Simulation summary

Compound, Symmetry, expt., Method, Atomic volume [Å3/atom]
ordered Mg0.25Zn0.75Se0.25Te0.75, "Pmm2, no. 25", -, MACE-MPA-0 (machine-learned potential), 29.2
Ni2V2O7, "C2/m, no. 12", Ni2V2O7 (P21/c): volume = 11.33 Å³/atom (diffraction), HSE06, 11.8
MgLaSi2, I41/amd, -, PBEsol, 21.0
InGa3AsBi3, "Pmm2, no. 25", -, PBEsol, 30.7
Na5AuBr2Cl2, "C2/m, no. 12", -, PBEsol, 24.4
Mg2InAsN4, "Pmn2_1, no. 31", -, PBEsol, 12.8
SrBiVO5, "P-1, no. 2", -, PET-OMat-S+D3(BJ) (machine-learned potential), 15.8
Ti6NbBi, "Amm2, no. 38", -, r2SCAN+SOC, 18.1
ordered Hf0.5Zr2.5C2N, "C2/m, no. 12", -, SevenNet-l3i5 (machine-learned potential), 12.8
LaPdGe2, "Cmcm, no. 63", -, r2SCAN+D3(BJ), 20.8
Hf3AlN, "Cmcm, no. 63", -, PET-OMAD-S (machine-learned potential), 16.4
Al3Ga3As2Sb4, "C222, no. 21", -, r2SCAN, 21.8